Simulation summary

rutile TiO2 [P42/mnm], (110) surface, 9.8 Å film
functional: HSE06
theoretical bandgap energy: 2.82 eV
lab value: bulk TiO2 (rutile, P42/mnm): band gap = 3.05 eV

Lu4Sc2IrO12 [P1]
functional: r²SCAN+D3(BJ)
theoretical bandgap energy: 0.80 eV

BaAu4As2(100) [C2/m], 12.0 Å thick
functional: rVV10
remark: doubtful: it includes the strain energy of another functional's geometry
surface energy γ: 0.73 J/m²

ZrNi2Si2 [P4/nmm], W substituting for Zr, 1 in 8
functional: r²SCAN
electronic density of states near the Fermi level (within about 0.4 eV): 0.452 states/eV per atom

Rb2AsOF5(100) [I4mm], 8.9 Å thick
functional: r²SCAN
theoretical minimum direct band gap: 4.136 eV

Fe2CoNi [Pmmm]
functional: EAM (force field)
V/N: 11.4 Å³/atom

TaRh4Al5 [P4/mmm], Ge incorporated on the Al sublattice (site 1 of 3), 1 in every 20 substituted
functional: MS-B86bl
electronic density of states near the Fermi level (within about 0.4 eV): 0.358 states/eV per atom

BaPdI4O12 [P1], neutral O vacancy (site 9 of 12), 36 atoms per supercell
functional: HSE06
theoretical max. energy gap near EF: 2.964 eV
theoretical HOMO-LUMO gap: 2.964 eV
lab value: undoped BaPdI4O12 (P1): band gap = 1.97 eV (UV-vis diffuse reflectance)

BaZn2AlSn [I4mm], (100) surface, 9.2 Å film
functional: rMS-RPBEl
vacuum work function: 3.33 eV

PdSe (palladium monoselenide) [P42/m], Hf incorporated on the Pd sublattice (site 1 of 3), 1 in every 16 substituted
functional: PBEsol
ΔE_sub: -2.29 eV

ZrTe (zirconium monotelluride), neutral antisite Zr on the Te sublattice in a sheet, 36 atoms per supercell
functional: r²SCAN
vertical height h between the lowest and highest atoms: 4.426 Å
mean outward relaxation of the nearest neighbours around the defect: 0.039 Å
largest host-atom relaxation distance: 0.157 Å

V3Al2C [P4132]
functional: revTPSS
remark: doubtful: it includes the strain energy of another functional's geometry
enthalpy of formation: -0.45 eV per atom

Sc5Ag4Al [P4/mmm], (110) surface, 9.6 Å film
functional: r²SCAN
electronic density of states near the Fermi level (within about 0.2 eV): 0.887 states/eV per atom

Sc6FeZn5 [Immm]
functional: vdW-DF3-opt2
electronic density of states near the Fermi level (within about 0.4 eV): 0.725 states/eV per atom

Au2Cu(001) [I4/mmm], 5.5 Å thick
functional: MACE-MPA-0 (machine-learned potential)
surface energy γ: 0.65 J/m²

KTaO3 (potassium metatantalate) [C2/m], Hf incorporated on the Ta sublattice, 1 in every 6 substituted
functional: TASK
net spin magnetic moment per cell: 1 Bohr magnetons
maximum atom-resolved spin moment: 0.491 Bohr magnetons